* Sc2ZrPdPt2 [C2/c], +1% biaxial strain in the (001) plane: HSE06 mean atomic volume 19 Å³/atom
* Li3AgSn2O6 [P21]: SevenNet-0 (machine-learned potential) mean atomic volume 14 Å³/atom
* LiO2Cl [Cmcm]: rVV10 mean atomic volume 14 Å³/atom [measured: LiO2Cl (P42/ncm): volume = 14.35 Å³/atom (293 K, diffraction)]
* K3ClBr2 [P-3m1]: LDA mean atomic volume 31 Å³/atom
* Ti5CrSe6 [P-31m]: MACE-MPA-0 (machine-learned potential) mean atomic volume 17 Å³/atom
* Cd2La3 [I4/mmm]: SOGGA mean atomic volume 29 Å³/atom
* FePtCu2 [P4mm]: HSE06 mean atomic volume 13 Å³/atom
* ordered Si0.5Sn0.25Ge0.25 [Cc]: HSE06 mean atomic volume 24 Å³/atom
* Ni4GeSi [P4/mmm]: PBEsol mean atomic volume 13 Å³/atom
* HgP2 [P6_3/mmc], at a pressure of 8 GPa: r2SCAN+D3(BJ) (remark: doubtful: it relaxed to a cell whose proportions differ from the given one's by over 8%) mean atomic volume 18 Å³/atom
* TiSi2-type Al2Ru, (100)-plane biaxial strain: +0.5%: rev-vdW-DF2 mean atomic volume 14 Å³/atom
* GaInNiZr6 [P-6]: PBEsol mean atomic volume 20 Å³/atom
* AlTiO3 [R-3], (0001)-plane biaxial strain: -0.5%: MACE-MPA-0 (machine-learned potential) mean atomic volume 10 Å³/atom
* GaNbZr [I4/mmm]: r2SCAN+SOC mean atomic volume 19 Å³/atom
* NaAgHgGeSSe3 [P1], -1% biaxial strain in the (010) plane: PBEsol mean atomic volume 26 Å³/atom
* AlTiC2 [P-6m2]: optB88-vdW mean atomic volume 12 Å³/atom
* In2CuAgSe2S2 [P1]: MACE-MPA-0 (machine-learned potential) mean atomic volume 25 Å³/atom
* AgBSe2 [Cc]: PBEsol mean atomic volume 22 Å³/atom
* BeCu2SnS4 [I-4]: HSE06 mean atomic volume 19 Å³/atom
* Ti3N4 [Pnma]: PET-OMat-S (machine-learned potential) mean atomic volume 10 Å³/atom
* ordered Ga0.5Al0.5N [R-3m], [11-20] axis strained uniaxially by +2.4%: PBEsol mean atomic volume 9 Å³/atom
* TiSiC2 [P6_3mc]: PET-OMat-S (machine-learned potential) mean atomic volume 12 Å³/atom
* δ-HfN: LDA mean atomic volume 11 Å³/atom [measured: volume = 11.53 Å³/atom (diffraction)]
* AlZnBO4 [I-4], (001)-plane biaxial strain: +1.6%: r2SCAN mean atomic volume 10 Å³/atom